Calculated properties

Crystal; Symmetry; System; measured; Functional; Remark; Result
trigonal BaAuInAs₂; P3m1; -; -; PBEsol; doubtful; "arithmetic mean of the Voigt and Reuss shear moduli 17.02 GPa; VRH Young's modulus 46.09 GPa; C11 113.7 GPa; C12 45.79 GPa; C13 26.51 GPa; C33 69.83 GPa"
rhombohedral Ti₄HfCN₄; R3m; -; -; PBE; doubtful: it includes the strain energy of another functional's geometry; formation energy -1.6 eV/atom
trigonal ZrSiCSn; P3m1; -; -; MACE-MPA-0 (machine-learned potential); -; formation energy 0.0 eV/atom
cubic SrWO₃; Pm3̄m; in the BaWO₃ lattice; -; PBEsol; -; "polycrystalline Poisson's ratio ν (Hill average) 0.319; polycrystalline longitudinal elastic wave velocity v_l 5.812 km s⁻¹; aggregate shear-wave velocity V_S 2.997 km s⁻¹; Debye temperature from elastic wave velocities 424.6 K"
rhombohedral Sr₃MgPtO₆; R3̄c; -; -; GLLB-SC; -; directionally averaged hole effective mass (harmonic mean) 2.013 m_0
hexagonal LaYH₆O₆; P6̄; +2.4% biaxial strain parallel to (0001); -; PBE; -; computed band gap 3.8 eV
γ-Ge₃N₄; -; -; highest zone-centre phonon = 856 cm⁻¹ (powder, Raman spectroscopy); PBEsol; without LO-TO splitting; highest phonon wavenumber at q = 0 (without LO–TO splitting) 826 cm^-1
cubic Ag₄OS; P4̄3m; -; -; MACE-MPA-0 (machine-learned potential); -; frequency of the lowest Γ-point optical mode (negative values denote imaginary frequencies) 40.20 cm^-1
tetragonal LiInO₂; I4₁/amd; -2.4% biaxial strain parallel to (001); -; PBE+D3; -; "strain energy 9.429 meV/atom; mean in-plane stress σ_∥ (positive = tensile) -5.627 GPa"
MoO₃-II; -; -0.8% strain applied along the [010] axis; -; r2SCAN+rVV10; -; "strain energy 0.593 meV/atom; uniaxial stress (tension positive) -1.896 GPa"
rhombohedral Bi₃AlO₆; R3; -; -; LDA; doubtful: it includes the strain energy of another functional's geometry; formation energy -1.8 eV/atom
monoclinic WReS₃Se; Cm; -; -; PBE+D3(BJ); -; atomic volume 18 Å³/atom